Simulation summary

Q: What does GGA-PBEsol give for W3Ti (space group #123)?
A: The elastic constant C13 is 206.6 GPa, the elastic constant C33 is 399.7 GPa, the elastic constant C44 is 79.66 GPa, the Poisson's ratio (Hill average) is 0.354, the longitudinal speed of sound in a polycrystal is 4.881 km/s and the transverse speed of sound in a polycrystal is 2.321 km/s.

Task: estimate the GGA-PBEsol result for CaLaAgGa (space group #216).
Answer: volume 25.1 Å³/atom

Task: estimate the r²SCAN result for Nb5VMo2 (space group #5) (-4.5% uniaxial strain along [100]).
Answer: volume 16.7 Å³/atom

Task: estimate the GGA-PBEsol result for TiCuSi2 (space group #129).
Answer: volume 13.4 Å³/atom

Task: estimate the GGA-PBEsol result for GaAl3P2Bi2 (space group #160) (-1.5% biaxial strain in the (0001) plane).
Answer: volume 25.2 Å³/atom

Task: estimate the HISS result for SrAg2Al3 (space group #191) (remark: without LO-TO splitting).
Answer: highest zone-center phonon 345 cm-1

Q: What does HSE06+D3(BJ) give for TaNb3S8 (space group #12)?
A: The calculated band gap is 0.00 eV.

When SrO (Fm-3m) is measured, the formation enthalpy is -592 kJ/mol (298 K, Kubaschewski thermochemical tables).
Task: estimate the WC result for rock-salt strontia.
Answer: formation energy -2.98 eV/atom

Q: What does PET-OMat-S (machine-learned potential) give for WNi6In (space group P4/mmm)?
A: The elastic constant C44 is 93.90 GPa, the Poisson's ratio (Hill average) is 0.318, the longitudinal speed of sound in a polycrystal is 5.155 km/s, the transverse speed of sound in a polycrystal is 2.661 km/s and the elastic Debye temperature is 382.8 K.

Task: estimate the GGA-PBEsol result for La4InAgS8 (space group #216).
Answer: highest zone-centre vibration of the computed cell 309.7 cm⁻¹, energy of mixing from La5AgS8 and In5AgS8 in the F-43m structure 20.69 meV/atom, Poisson's ratio (Hill average) 0.360, longitudinal speed of sound in a polycrystal 4.233 km/s, transverse speed of sound in a polycrystal 1.981 km/s and elastic Debye temperature 219.4 K

Task: estimate the r2SCAN+SOC result for SrRhAl6 (space group #123).
Answer: formation energy -0.46 eV/atom

Q: What does ωB97X give for BSeF (space group R3m)?
A: The calculated smallest direct gap is 9.873 eV.

Task: estimate the HSE result for BaSrCu2S2F2 (space group #99).
Answer: calculated band gap 2.90 eV

Task: estimate the HSE result for LaAu5 (space group #216) (remark: without LO-TO splitting).
Answer: highest zone-center phonon 204 cm-1

Q: What does PET-OMat-S (machine-learned potential) give for AlB4N5 (space group #44) (at 12 GPa)?
A: The mean lattice thermal conductivity at 300 K is 190.0 W/(m K) and the mean lattice thermal conductivity at 300 K with a single isotope of each element is 214.8 W/(m K).

Q: What does GGA-PBEsol give for Mg2SO (space group Cmmm) (+1.8% shear strain between [010] and [100])?
A: The calculated smallest direct gap is 2.059 eV.

Q: What does GGA-PBEsol give for HfPb2GeO8 (space group Cmm2)?
A: The bulk modulus is 177 GPa.

Q: What does rigid-ion Morse (force field) give for Ba2Sc2O5 (space group #123)?
A: The lowest optical phonon at the zone centre (negative if imaginary) is 84.71 cm⁻¹.

Q: What does r²SCAN give for V3PtB4 (space group #47)?
A: The lattice constant a is 2.971 Å, the lattice constant b is 3.106 Å, the lattice constant c is 8.140 Å, the density is 8.646 g/cm³ and the mean distance to the nearest neighbour is 1.991 Å.

Task: estimate the GGA-PBEsol result for SrNa2SiS3Se (space group Cm) (remark: without LO-TO splitting).
Answer: highest zone-center phonon 507 cm-1

Q: What does GGA-PBEsol give for BaNi2P4 (space group Immm)?
A: The electron-phonon coupling constant λ is 0.296 and the electrons' mean free path at 300 K is 9.947 nm.

Q: What does HSE give for PbTi2O5 (space group Pmmn) (at 6 GPa)?
A: The calculated band gap is 3.02 eV.

Q: What does r²SCAN give for SrYZn2Si2 (space group #164)?
A: The resistivity at 300 K is 50.8 μΩ cm.

Task: estimate the PET-OMat-S+D3(BJ) (machine-learned potential) result for MgCd3Sn2O8 (space group #166).
Answer: elastic constant C44 37.90 GPa, Poisson's ratio (Hill average) 0.363, longitudinal speed of sound in a polycrystal 5.379 km/s, transverse speed of sound in a polycrystal 2.493 km/s and elastic Debye temperature 350.9 K

Q: What does HSE give for ScGaCO (space group #186)?
A: The calculated band gap is 2.21 eV.

Task: estimate the PET-OMat-S+D3(BJ) (machine-learned potential) result for Pt3HgO6 (space group #65).
Answer: bulk modulus 195 GPa

Q: What does r²SCAN give for NiCu5 (space group #10)?
A: The formation energy is 0.01 eV/atom.

Q: What does vdW-DF-cx give for TlGaAlP3 (space group P3m1)?
A: The volume is 22.5 Å³/atom.

Task: estimate the PET-OMat-S (machine-learned potential) result for Y2HfGa5 (space group #107).
Answer: volume 20.1 Å³/atom

Q: What does LDA+U give for SrMo2O4 (space group I41/amd)?
A: The magnetic moment is 0.00 μB/atom.

Task: estimate the SevenNet-0+D3(BJ) (machine-learned potential) result for wurtzite MgSe (space group P63mc) (+1.5% uniaxial strain along [11-20]).
Answer: volume 26.1 Å³/atom

Task: estimate the r²SCAN result for Na2Ga2S3Se (space group #5).
Answer: electron effective mass 0.29 m_e